Within PBEsol0, cubic lead(II) titanate is found to have a theoretical bandgap of 3.40 eV.
Within PBEsol, cubic cesium triiodogermanate is found to have a theoretical bandgap of 0.28 eV. Measurements on CsGeI3 (R3m) find a band gap of 1.6 eV.
Within SCAN, zinc manganese telluride (ZnMn2Te4) (space group Fd-3m) is found to have a theoretical bandgap of 0.00 eV.
barium aluminum zirconium oxide (BaAl2ZrO6) (space group I-42m) was studied in HSE06@PBE, where its theoretical bandgap equals 4.75 eV.
magnesium mercury telluride (Mg2Hg3Te5) (space group Imm2) was studied in PBE0@PBE, where its theoretical bandgap equals 1.74 eV.
Within PBE, CrWP2Cl2 (space group P-6m2) is found to have a theoretical bandgap of 0.00 eV.
Within HSE06, a sheet of CaCl2 (-1.2% biaxial strain in its plane) is found to have a theoretical bandgap of 7.35 eV.
sodium lithium oxide (NaLi7O4) (space group P-43m) was studied in GW (G₀W₀@PBE), where its theoretical bandgap equals 6.70 eV.
Within HSE06@PBE, zinc tin trioxide (space group R32) (+1% isotropic strain within the (0001) plane) is found to have a theoretical bandgap of 2.92 eV. In the lab, unstrained ZnSnO3 (R-3) shows a band gap of 3.7 eV (powder, optical absorption).
GeTeO4 (space group Cmmm) (lattice fixed to that of SnTeO4) was studied in PBEsol, where its theoretical bandgap equals 0.24 eV.
Within HSE06@PBE, InCsOS (space group Pmm2) is found to have a theoretical bandgap of 1.21 eV.
Within PBE, TaBi2SbO8 (space group Immm) is found to have a theoretical bandgap of 0.29 eV.
4H-carborundum (-1.5% isotropic strain within the (0001) plane) was studied in PBEsol, where its theoretical bandgap equals 1.98 eV. As measured, SiC (4H, P63mc) has a band gap of 3.28 eV (p-type).
Within HSE06@PBE, KMgP (space group P4/nmm) (-3% biaxial strain in the (110) plane) is found to have a theoretical bandgap of 2.82 eV.
An isolated sheet of SnCaSe2Te was studied in WC, where its theoretical bandgap equals 0.00 eV.
Within PBE+D4, cubic gallium monophosphide is found to have a theoretical bandgap of 1.64 eV. In experiments on GaP (F-43m), the band gap is 2.26 eV (cubic, 300 K).
TiSiO4 (space group P63) (on the lattice of GeSiO4) was studied in r2SCANh, where its theoretical bandgap equals 5.65 eV.
AuCuSnBi (space group P3m1) (-2% biaxial strain in the (11-20) plane) was studied in PBE, where its theoretical bandgap equals 0.00 eV.
An isolated sheet of aluminium nitride was studied in SCAN, where its theoretical bandgap equals 3.42 eV.
Within LDA, Mo3TaS6Se2 (space group Pm) is found to have a theoretical bandgap of 0.00 eV.
Within HSE06@PBE, Mo4SSeTe6 (space group Pm) (uniaxial strain ∥ [010]: +1%, transverse dimensions constant) is found to have a theoretical bandgap of 0.83 eV.
Within LDA, ScTaMo2 (space group P2/m) (+2% biaxial strain in the (001) plane, other dimensions held) is found to have a theoretical bandgap of 0.00 eV.
Within revTPSS, Sn2Si3C4Ge (space group R3m) is found to have a theoretical bandgap of 0.00 eV.
SnHgSe2 (space group P-6m2) was studied in HSE06, where its theoretical bandgap equals 0.00 eV.